Calculated properties

## ScMnSi [Pnma]
r2SCAN results
volume: 16.6 Å³/atom

## TbAgAl3 [I-4m2]
r2SCAN+rVV10 results
volume: 19.4 Å³/atom

## Cu72Si23Sb [P-6m2], ISPIN = 1
r2SCAN results
volume: 11.8 Å³/atom

## calcite-type GaBO3 [R-3c]
r2SCAN+rVV10 results
volume: 8.5 Å³/atom
observed: volume 8.53 Å³/atom (100 K, diffraction)

## Y2AuSe [Cmcm]
r2SCAN results
volume: 24.2 Å³/atom

## NaSn(HPO4)F [Pnma]
r2SCAN+rVV10 results
volume: 12.7 Å³/atom
observed: volume 13.12 Å³/atom (diffraction)

## AuPS4 [P-1]
r2SCAN+rVV10 results
volume: 25.5 Å³/atom
observed: volume 26.50 Å³/atom (diffraction)

## CdSn2O5 [Cmcm]
HSE06 results
volume: 14.0 Å³/atom

## Cu2HgGeTe3S [Cm]
r2SCAN+rVV10 results
volume: 25.9 Å³/atom

## Sc4SnTe3 [I4/mmm]
r2SCAN+rVV10 results
volume: 25.2 Å³/atom

## CuSbS3 [R-3]
r2SCAN+rVV10 results
volume: 20.7 Å³/atom

## ordered Sr0.75Ca0.25HfO3 [Pm]
r2SCAN+rVV10 results
volume: 13.3 Å³/atom